Simulation summary

Crystal; Symmetry; Case; Theory; Remark; Result; observed
AgScTe2; #123; pressurized to 1 GPa; optB86b-vdW; -; "D(E) averaged from about 0.2 eV below to about 0.2 eV above EF 0.420 states/eV per atom; Fermi velocity averaged over the Fermi surface 4.722 10⁵ m/s"; -
InSe4V; #14; +0.5% [010] uniaxial strain; DFT (PBEsol); -; "a 6.259 Å; b-axis lattice constant 6.377 Å; c 6.353 Å; crystal density 6.312 g/cc; nearest-neighbor distance averaged over all atoms 2.509 Å; minimum first-shell distance around Se 2.441 Å"; -
In3Ni3Sn2; #6; -; PET-OMat-S (machine-learned potential); -; "VRH shear modulus G 19.22 GPa; VRH-averaged elastic modulus E 52.87 GPa; ν_VRH 0.376; polycrystalline longitudinal sound velocity 3.454 km s⁻¹; polycrystalline shear wave velocity 1.542 km s⁻¹; elastic Debye temperature θD 192.5 K"; -
CoCuNb2; #123; -3% strain along [110], no Poisson relaxation; DFT (PBE); -; magnetization M 0.00 μB per atom; -
ZnNi2O4; I41/a; -; PET-OMat-S (machine-learned potential); -; mean atomic volume 10.2 A^3/atom; -
LaLuO7Si2; #5; strained +2.25% in shear between [100] and [010]; DFT (r2SCAN); -; "E(ε) − E(0) 0.958 meV per atom; tangential stress 1.056 GPa"; -
CuAu-type In0.5Ga0.5P; -; -; HSE06@PBE; -; calculated Eg 1.75 eV; In0.5Ga0.5P (phase not stated): band gap 1.8 eV
Ti2NbMoC4; R3m; -; PET-OMat-S (machine-learned potential); -; B0 280 GPa; -
antiperovskite Ca3OSn; #221; +1.5% [001] uniaxial strain; DFT (PBE); -; lowest optical-branch frequency at the BZ center (negative for an imaginary mode) 98.66 1/cm; -
AlO3Sc; #160; +1% [11-20] uniaxial strain; rev-vdW-DF2; doubtful; effective mass of electrons 1.64 mₑ; -
I2Ni2OS; #25; -; rev-vdW-DF2; -; D(E) averaged from about 0.2 eV below to about 0.2 eV above EF 0.554 states/eV per atom; -
monoclinic GaAlO3; C2/m; +1.5% biaxial strain in the (001) plane; DFT (PBEsol); -; calculated smallest valence-to-conduction band gap at the same k-point 3.216 eV; GaAlO3 (alloy, R-3c): band gap 6.45 eV (film, XPS energy-loss onset)
GdMn4P12; #204; -; PBE+U; -; formation enthalpy -0.48 eV/atom; -
Bi2Ge3Te6; #160; (0001) in-plane biaxial strain of +1%; r2SCAN+rVV10; -; calculated Eg 0.00 eV; unstrained Bi2Ge3Te6 (R-3m): band gap 0.24 eV (0 K, intrinsic conductivity against temperature)
Mo2O9Sr3; #167; -; HSE06@PBE; -; calculated Eg 4.57 eV; -
IrNiSi4; #123; -; PET-OMat-S (machine-learned potential); -; "C44 50.45 GPa; ν_VRH 0.382; polycrystalline longitudinal sound velocity 5.569 km s⁻¹; polycrystalline shear wave velocity 2.436 km s⁻¹; elastic Debye temperature θD 336.3 K"; -
AlInSc2Se6; #146; -; MACE-MPA-0 (machine-learned potential); -; formation enthalpy -1.12 eV/atom; -
ordered NaBr0.75Cl0.25; #221; (001) in-plane biaxial strain of +1%; MACE-MPA-0 (machine-learned potential); -; "E(ε) − E(0) 0.713 meV per atom; mean in-plane stress (negative in compression) 0.414 GPa"; -
AsGaInSb; #156; -; PET-MAD-S 1.6 (machine-learned potential); -; mean atomic volume 28.7 A^3/atom; -
Cu3MgO4; #215; -; DFT (PBEsol); -; magnetization M 0.28 μB per atom; -
Cd4Hg2S5Se; #156; (11-20) in-plane biaxial strain of +3%; DFT (r2SCAN); -; "E(ε) − E(0) 12.47 meV per atom; mean in-plane stress (negative in compression) 2.564 GPa"; -
GdGeIr; #62; -; PBE+U; -; mean atomic volume 19.4 A^3/atom; -
Ge2Ga2Te5; P-3m1; -2.4% biaxial strain in the (0001) plane; DFT (LDA); -; mean in-plane stress (negative in compression) -2.381 GPa; -
ordered Cd0.25Zn0.75O; #6; -; DFT (PBE); -; harmonic average of the effective mass of holes over crystal directions 0.233 mₑ; -